{"formula": "lithium metahafnate", "sg": "#15", "xc": "MACE-MPA-0 (machine-learned potential)", "energy of formation [eV per atom]": -2.96, "experimental value": "formation enthalpy -1774 kJ/mol, or -3.0644 eV/atom (monoclinic, 298 K)"}
{"formula": "PbSe2SnTe", "sg": "#160", "case": "two-dimensional crystal, number of layers: 1", "xc": "SevenNet-l3i5 (machine-learned potential)", "remark": "doubtful: it includes the strain energy of another functional's geometry", "energy of formation [eV per atom]": -0.28}
{"formula": "O6Si2Sn", "sg": "#5", "xc": "AM05", "energy of formation [eV per atom]": -2.14}
{"formula": "ScInN2", "sg": "P3m1", "xc": "PBEsol", "energy of formation [eV per atom]": -0.86}
{"formula": "AsCeGaNi2", "sg": "#107", "xc": "MACE-MPA-0 (machine-learned potential)", "energy of formation [eV per atom]": -0.68}
{"formula": "CDA", "sg": "#11", "xc": "PBE", "energy of formation [eV per atom]": -1.37}
{"formula": "NaAgO", "sg": "F-43m", "xc": "PBEsol", "energy of formation [eV per atom]": -0.49}
{"formula": "LiNa3Nb4O12", "sg": "#146", "xc": "SevenNet-l3i5 (machine-learned potential)", "energy of formation [eV per atom]": -2.42}
{"formula": "HfSi2N4", "sg": "Cc", "xc": "PET-OMat-S (machine-learned potential)", "energy of formation [eV per atom]": -1.17}
{"formula": "Zn6AlGa3O12", "sg": "Pm", "xc": "LDA", "energy of formation [eV per atom]": -1.95}
{"formula": "GeHf4O16SiSn2", "sg": "#115", "xc": "PW91", "remark": "doubtful: it includes the strain energy of another functional's geometry", "energy of formation [eV per atom]": -2.68}
{"formula": "AsO14P3Si2", "sg": "#1", "xc": "PBEsol", "energy of formation [eV per atom]": -2.17}
{"formula": "AlO3Ti", "sg": "#161", "xc": "optB86b-vdW", "remark": "doubtful: it includes the strain energy of another functional's geometry", "energy of formation [eV per atom]": -3.08}
{"formula": "Al3In2GaSe6", "case": "sheet", "xc": "MS2", "remark": "doubtful: it includes the strain energy of another functional's geometry", "energy of formation [eV per atom]": -0.68}
{"formula": "BiSbSe3", "sg": "R3m", "xc": "PBE", "remark": "doubtful: it includes the strain energy of another functional's geometry", "energy of formation [eV per atom]": -0.30}
{"formula": "CdFe2HfRe2", "sg": "#6", "xc": "MACE-MPA-0 (machine-learned potential)", "energy of formation [eV per atom]": 0.03}
{"formula": "Br3ClHf2N4Ti2", "sg": "#6", "xc": "SevenNet-0+D3(BJ) (machine-learned potential)", "energy of formation [eV per atom]": -1.75}
{"formula": "TiHf2NbO8", "sg": "Pmmm", "xc": "rSCAN", "remark": "doubtful: it includes the strain energy of another functional's geometry", "energy of formation [eV per atom]": -3.47}
{"formula": "ScAlN2", "sg": "P4/mmm", "xc": "LDA", "energy of formation [eV per atom]": -1.79}
{"formula": "Hf2CoCuGe2", "sg": "R3m", "xc": "PBEsol", "energy of formation [eV per atom]": -0.58}
{"formula": "Ba2SrCo3O6", "sg": "C2", "xc": "PBE", "remark": "doubtful: it includes the strain energy of another functional's geometry", "energy of formation [eV per atom]": -1.74}
{"formula": "Cu5W", "sg": "#182", "xc": "MACE-MPA-0 (machine-learned potential)", "energy of formation [eV per atom]": 0.32}
{"formula": "Ga2NbO8Ta", "sg": "#122", "xc": "PBE", "remark": "doubtful: it includes the strain energy of another functional's geometry", "energy of formation [eV per atom]": -2.31}
{"formula": "iridium(IV) selenide", "sg": "#12", "xc": "rSCAN", "remark": "doubtful: it includes the strain energy of another functional's geometry", "energy of formation [eV per atom]": -0.39}
{"formula": "Ni2GeSi", "sg": "Pmn21", "xc": "WC", "remark": "doubtful: it includes the strain energy of another functional's geometry", "energy of formation [eV per atom]": -0.46}
{"formula": "FeSi-type RuSi", "sg": "P213", "xc": "PBE", "energy of formation [eV per atom]": -0.63, "experimental value": "RuSi (phase not stated): formation enthalpy -15.9 kcal/mol, or -0.345 eV/atom (298 K)"}
{"formula": "LiNaNbO6Ta", "sg": "#5", "xc": "PBEsol", "energy of formation [eV per atom]": -2.65}
{"formula": "AsBr3Sr3", "sg": "#221", "xc": "r2SCAN", "energy of formation [eV per atom]": -2.19}
{"formula": "KAlGeO4", "sg": "P63", "xc": "MACE-MPA-0 (machine-learned potential)", "energy of formation [eV per atom]": -2.43}
{"formula": "aluminium arsenide", "xc": "PBE+D3(BJ)", "energy of formation [eV per atom]": -0.42, "experimental value": "formation enthalpy -120 kJ/mol (298 K, thermochemical tables)"}
{"formula": "Al4CuNi11", "sg": "#221", "xc": "PBE", "energy of formation [eV per atom]": -0.38}
{"formula": "BaSr3Zr2Sn2O12", "sg": "I4mm", "xc": "MACE-MPA-0 (machine-learned potential)", "energy of formation [eV per atom]": -2.85}